DFT results

Compound & Symmetry & expt. & Method & Volume [Å³ per atom] \\
\hline
Ag3Hg2Ga3Se8 & P2 & - & r2SCAN+rVV10 & 25.2 \\
ScTa₂B₄C & R-3m, #166 & - & DFT-PBEsol & 9.7 \\
Li₂RuSi₃ & R3m, #160 & - & DFT (r2SCAN) & 14.3 \\
CdAs₂O₆ & P-31m, #162 & volume 10.91 Å³/atom (293 K, diffraction) & hybrid DFT (HSE06) & 11.1 \\
Cd₂SbP₂I & C2/c, #15 & - & r2SCAN+rVV10 & 27.1 \\
ordered Rb₀.₅K₀.₅Te & P6₃/mmc, #194 & - & r2SCAN+rVV10 & 43.7 \\
Sr3WP4 & I-43m & - & DFT-PBE & 26.2 \\
NaSr₂ReO₆ & P2₁/c, #14 & - & DFT (r2SCAN) & 13.5 \\
RhPdP₃Se & Pc, #7 & - & DFT (r2SCAN) & 16.2 \\
KN₃ & Pa-3, #205 & KN3 (I4/mcm): volume 16.62 Å³/atom (diffraction) & r2SCAN+rVV10 & 18.6 \\
InGaS2 & I4/mcm & - & r2SCAN+rVV10 & 22.8 \\
NiMn₂F₆ & R3, #146 & - & PBE+U & 14.4 \\
CsI₂O₅F & Cm, #8 & - & r2SCAN+rVV10 & 20.7 \\
CsCuO & Cmcm, #63 & volume 25.60 Å³/atom (diffraction) & r2SCAN+rVV10 & 24.8 \\
Lu2Cr4GaAl & R-3m & - & r2SCAN+rVV10 & 17.3 \\
Tl₂Sn₂S₃ & C2/c, #15 & - & DFT (r2SCAN) & 28.7 \\